Crystal & Symmetry & Case & Functional & Remark & Result & expt. \\
\hline
rhombohedral BiAlO$_{3}$ & R3c, rhombohedral & - & r2SCAN & doubtful: it includes the strain energy of another functional's geometry & formation energy -2.34 eV per atom & - \\
VFeCoAl & F-43m & (110) surface, 7.9 Å film & PBE+rVV10L & - & density of states within about 0.2 eV of the Fermi level 0.786 states/eV per atom; largest spin moment on one atom 0.032 μB & - \\
Sc$_{5}$InN$_{6}$ (scandium indium nitride) & C2/m, monoclinic & - & PBEsol & - & formation energy -1.71 eV per atom & - \\
L12 PdCu$_{3}$ & - & - & PBE & - & volume 12.8 Å³ per atom & volume = 12.56 Å³/atom (diffraction) \\
Ba$_{2}$SrSi$_{6}$N$_{2}$O$_{12}$ & P3, trigonal & - & WC & - & mean electron effective mass 0.46 electron masses & - \\
α-cristobalite GaPO$_{4}$ & - & - & LDA & - & volume 13.3 Å³ per atom & volume = 13.89 Å³/atom (diffraction) \\
InGaAsBi & R3m, rhombohedral & - & PET-OMat-S+D3(BJ) (machine-learned potential) & without LO-TO splitting & highest zone-center phonon frequency 235 cm⁻¹ & - \\
Li-Al compound Li$_{3}$Al$_{2}$ & R$\bar{3}$m, rhombohedral & zinc at the aluminum position, 12.5% Zn & PW91 & - & density of states within about 0.4 eV of the Fermi level 0.227 states/eV per atom & - \\
Ni2Cu3 & C2/m & - & EAM (force field) & without LO-TO splitting & highest zone-center phonon frequency 267 cm⁻¹ & - \\
bcc In & - & substitutional lead, 1 in 32 & PBE & doubtful: the k-mesh, or the interpolation on it, may be too coarse & density of states within about 0.4 eV of the Fermi level 0.572 states/eV per atom & - \\
CsCl-type MgRh (110) surface & Pm$\bar{3}$m, cubic & 4.4 Å film & rVV10 & doubtful: it includes the strain energy of another functional's geometry & surface energy 1.63 J/m² & - \\
Al2GeSiO7 & Cm & Sb substituting for Si, 1 in 4 & PBEsol & - & substitution energy 6.92 eV & - \\
Sc$_{2}$InAlN$_{4}$ (scandium indium aluminum nitride) & R$\bar{3}$m, rhombohedral & (11$\bar{2}$0) face, 7.9 Å film & r2SCAN & - & surface energy 2.43 J/m² & - \\
CsAlBr4 & Pnma & (100) surface, 12.6 Å film & HSE06 & - & theoretical smallest direct gap 5.580 eV & - \\
ordered Hf$_{0.5}$Zr$_{0.5}$N (11$\bar{2}$0) surface & P$\bar{6}$m2, hexagonal & 7.9 Å film & PBEsol & - & mean distance to the nearest neighbour 2.155 Å; distance between the film's outermost nuclei 6.269 Å; shortest distance between two atoms 2.066 Å & - \\
ordered WTe$_{0.75}$S$_{1.25}$ & - & 2D sheet & RPBE & - & theoretical band gap 0.00 eV & - \\